First-principles data

In experiments on BiTe (P-3m1), the formation enthalpy is -34 kJ/mol, or -0.1762 eV/atom (298 K, EMF of concentration cells). We ran r2SCAN on bismuth monotelluride (BiTe) (#216) and found that its E_f is 0.24 eV atom⁻¹.
We ran OFR2 on CaAu2 (P6/mmm) (remark: doubtful) and found that its mean Fermi speed is 8.880 10⁵ m/s.